DFT results

1. IrHfLiSi in F-43m: r²SCAN energy above hull 0.0 meV/atom, cohesive energy 5.80 eV/atom, density 11.59 g/cm³, formation energy with spin-orbit coupling -0.872 eV/atom
2. Ga2Pd4Ca in P4_2/mnm: r²SCAN states at the Fermi level per eV per atom of its element (Ca 3d) 0.29, states at the Fermi level per eV per atom of its element (Pd 4d) 0.23, states at the Fermi level per eV per atom of its element (Ga 4s) 0.094, states at the Fermi level per eV per atom of its element (Ga 4p) 0.44
3. Sr2BN2F in Pnma: r²SCAN shifted to the HSE06 gap refractive index at 589 nm (along a) 1.89, refractive index at 589 nm (along b) 1.80, refractive index at 589 nm (along c) 1.98
4. RuY2Ge in P2_1/m: HSE06 theoretical band gap 0.00 eV
5. Mn3O4 in Pbcm: r²SCAN+U hole mass (along a) 2.7 m_e, hole mass (along b) 6.9 m_e, hole mass (along c) 47 m_e
6. Cs2SeBr4 in I4/mmm: r²SCAN+rVV10 electron density of states mass 3.6 m_e, effective density of conduction states at 300 K 1.7e+20 per cm³, distance to the next conduction band 0.68 eV, hole mass 13 m_e, hole density of states mass 14 m_e, effective density of valence states at 300 K 1.3e+21 per cm³
7. RhGdSr3O6 in R-3c: r²SCAN quadrupole coupling size (O) 5.06 MHz, highest NQR line (O) 1.51 MHz
8. Cu3Ca2O5 in Cmmm: r²SCAN shifted to the HSE06 gap refractive index at 589 nm (along a) 3.13, refractive index at 589 nm (along b) 2.68, refractive index at 589 nm (along c) 1.93
9. MgCN2 in P63/mmc: r²SCAN bulk over shear modulus 3.49, longitudinal sound speed 7.72 km/s, transverse sound speed 3.52 km/s, mean sound speed 3.96 km/s, Debye temperature 533 K, minimum lattice thermal conductivity 1.7 W/(m K)
10. PtV2Nb in P4_2/mmc: r²SCAN mean Bader charge (Nb) 0.76 e, mean Bader charge (V) 0.73 e, mean Bader charge (Pt) -2.23 e
11. PdNi5S8 in F-43m: r²SCAN reflectance (450 nm) 44 %, reflectance (550 nm) 54 %, reflectance (633 nm) 62 %, reflectance (650 nm) 62 %
12. NbLiO3 in C2/m: r²SCAN formation energy -2.74 eV per atom [experiment: NbLiO3 (rhombohedral, R3c): formation enthalpy = -1342 kJ/mol (powder, 298 K, oxide melt solution calorimetry with thermochemical cycle)]